Calculated properties

[HISS] BaAg2SiSe2Te2 [Fmm2, no. 42]: calculated energy band gap = 1.67 eV
[HSE12s+SOC] orthorhombic LuGaO3, (1 0 0) surface, 11.0 Å thin film: calculated energy band gap = 4.46 eV
[r2SCAN] Ti3GaO [Cmcm, no. 63], (1 1 0) surface, 11.8 Å thin film: calculated energy band gap = 0.00 eV; vs measured: bulk Ti3GaO (Cmcm): band gap 0 eV (metallic, no gap)
[HSE06] Cd2Hg2ZnS5 [I-4m2], (100) surface, 8.1 Å film: calculated energy band gap = 2.09 eV
[HSE06] Ir2ZnGa [Cmmm, no. 65]: calculated energy band gap = 0.00 eV
[HSE06] cesium hexafluorobromate (CsBrF6) [R-3, no. 148]: calculated energy band gap = 5.42 eV
[r²SCAN+D3(BJ)-ATM] Zr2TiO6 [P4_2/mnm, no. 136]: calculated energy band gap = 3.01 eV
[HSE06] Hg3S2Te [Cc, no. 9], (0 1 0) surface, 13.0 Å thin film: calculated energy band gap = 1.05 eV
[r2SCAN] CmAs [Fm-3m], (001) surface, 11.6 Å film: calculated energy band gap = 0.00 eV
[revTPSS] Pb4SSe2Te [R3m, no. 160]: calculated energy band gap = 0.50 eV
[HSE06] K2PdS2, (100) film, about 9 Å thick, with Na for the outermost K: calculated energy band gap = 0.00 eV
[HSE06] CsAc2F7 [Cmmm], (100) surface, 11.6 Å film: calculated energy band gap = 7.45 eV
[r²SCAN+rVV10] h-boron nitride, free-standing 2D crystal, 3 ML: calculated energy band gap = 4.91 eV; vs measured: BN (hexagonal, P63/mmc): band gap 5.9 eV (monolayer, 298 K, approximate value)
[HSE06+D3(BJ)] Fe2Te [P-3m1, no. 164]: calculated energy band gap = 0.00 eV
[r²SCAN+rVV10] TaNb5B8 [C2, no. 5]: calculated energy band gap = 0.00 eV
[HSEsol] Ti2MoGe2Si4 [C222]: calculated energy band gap = 0.00 eV
[HSE06] Ba2CuO4 [I4/mmm, no. 139], (0 0 1) surface, 12.8 Å thin film: calculated energy band gap = 0.00 eV
[HSE06] In6PSb5 [C2, no. 5], (1 0 0) surface, 13.6 Å thin film: calculated energy band gap = 1.03 eV
[optPBE-vdW] In3Ga2Te3Se2 [I4/mmm, no. 139], (1 0 0) surface, 8.3 Å thin film: calculated energy band gap = 0.00 eV
[r2SCAN] SrAg2Te2 [P-3m1, no. 164]: calculated energy band gap = 1.39 eV
[PBEsol] CaPt2 [P6_3/mmc, no. 194]: calculated energy band gap = 0.00 eV
[PBEsol] barium (Ba), thin (0001)-oriented layer, ≈14 Å thick, Ba → Eu substitution at the outermost Ba sites: calculated energy band gap = 0.00 eV
[HSE06] Ag2PdSn [P-6m2], (11-20) surface, 4.5 Å film: calculated energy band gap = 0.00 eV
[HSE06] TaMoWAl [I4/mmm, no. 139]: calculated energy band gap = 0.00 eV